At the LAK level, Rh2ZrHfAs2 (R3m) shows a volume per atom of 19.1 Å³ per atom.
According to PET-OMAD-S (machine-learned potential), Hf4C3O (Cmmm) has a volume per atom of 12.1 Å³ per atom.
According to r2SCAN-L, TiMgN2 (R-3m) has a volume per atom of 9.7 Å³ per atom.
According to HSE06, Hg2Mg2Se3Te (R3m) has a volume per atom of 29.5 Å³ per atom.
According to PBEsol, MgCuP (F-43m) has a volume per atom of 16.0 Å³ per atom.
At the vdW-DF3-opt1 level, Hg3S2Se (Imm2) shows a volume per atom of 26.7 Å³ per atom.
According to PBEsol, Sc2C (Fd-3m) has a volume per atom of 17.2 Å³ per atom.
At the r2SCAN+D3(BJ)-ATM+SOC level, AgYS2 (P2_12_12_1) shows a volume per atom of 21.9 Å³ per atom.
At the PBEsol level, tetragonal MoBaO4 (+1.5% biaxial strain in the (001) plane) shows a volume per atom of 16.6 Å³ per atom. As measured, unstrained MoBaO4 (I41/a) has a volume of 16.67 Å³/atom (298 K, diffraction).
According to PBEsol, RuNdSi3 (I4mm) has a volume per atom of 17.0 Å³ per atom.
At the HSE12s+SOC level, ZnAu5Ca (I-4m2) shows a volume per atom of 19.0 Å³ per atom.
At the r²SCAN level, MgZn3Sc4 (R-3m) shows a volume per atom of 19.5 Å³ per atom.